Simulation summary

crystal & symmetry & system & method & remark & direction-averaged optical dielectric constant & directionally averaged long-wavelength refractive index & experimental value \\
\hline
Y$_{4}$Se$_{3}$S$_{3}$ & Pmc2$_{1}$ & on the lattice of La4Se3S3 & DFT (PBEsol) & doubtful & 8.395 & 2.897 & - \\
InAlP$_{2}$ & R3m & +3% biaxial strain in the (11-20) plane, other dimensions held & r2SCAN+D4 & - & 8.637 & 2.939 & InAlP2 (alloy, F-43m): refractive index = 2.9251 (film, at 1735.21 nm, spectroscopic ellipsometry at 1.735 µm) \\
BaBeAsH & P3m1 & - & r2SCAN meta-GGA & - & 8.299 & 2.881 & - \\
Sc4Ga3N7 & R-3m & - & DFT (PBEsol) & doubtful & 10.83 & 3.291 & - \\
K3NbSeTe3 & R3m & - & r2SCAN+D3(BJ) & - & 4.949 & 2.224 & - \\
In4S4TeSe & Imm2 & - & SOGGA & - & 5.446 & 2.334 & - \\
Zn$_{2}$Cd$_{3}$In$_{2}$S$_{8}$ & F222 & - & r2SCAN+D3(BJ)-ATM & - & 5.492 & 2.344 & - \\
Mg$_{2}$Cd$_{2}$ZnTe$_{5}$ & R3m & +1.12% shear strain between [0001] and [1-100] & DFT (PBEsol) & doubtful & 7.508 & 2.740 & - \\
Lu$_{3}$Y$_{2}$GaN$_{6}$ & P$\bar{6}$m2 & - & DFT (PBEsol) & doubtful & 7.561 & 2.750 & - \\
Sr3As2 & P-3m1 & - & DFT (PBEsol) & doubtful & 8.929 & 2.988 & - \\
HgGaAlTe$_{3}$Se & P1 & - & DFT (PBEsol) & doubtful & 10.18 & 3.191 & - \\
LaGaTe$_{2}$ & Pmc2$_{1}$ & - & DFT (PBEsol) & doubtful & 17.07 & 4.131 & - \\